First-principles data

With HSE06, we obtain for FeS [P63/mmc] (remark: without LO-TO splitting) a highest zone-center phonon frequency of 378 cm-1.
With PBEsol, we obtain for potassium lanthanum sulfide [P63/mmc] (remark: without LO-TO splitting) a highest zone-center phonon frequency of 267 cm-1.
Calculations on ordered Cd0.5Hg0.5Te [I-42d] with PBEsol (remark: without LO-TO splitting) yield a highest zone-center phonon frequency of 151 cm-1.
Calculations on BaPdBiO6 [P312] (on the lattice of BaPdSbO6) with HSE06 (remark: without LO-TO splitting) yield a highest zone-center phonon frequency of 684 cm-1.
With r2SCAN, we obtain for Ni4CuAgAl6 [C2/m] (remark: without LO-TO splitting) a highest zone-center phonon frequency of 381 cm-1.
Calculations on AgTaCl6 [R-3] (at 0.5 GPa) with HSE06 (remark: without LO-TO splitting) yield a highest zone-center phonon frequency of 383 cm-1.
Experimentally, unstrained InVO4 (Cmcm) has a highest zone-centre phonon of 918 cm⁻¹ (Raman). Calculations on indium orthovanadate [Cmcm] (ε_biax = +1.5% in the (100) plane) with r2SCAN (remark: without LO-TO splitting) yield a highest zone-center phonon frequency of 940 cm-1.
With PET-MAD-S 1.6 (machine-learned potential), we obtain for In4Al2PSb5 [P3m1] (remark: without LO-TO splitting) a highest zone-center phonon frequency of 399 cm-1.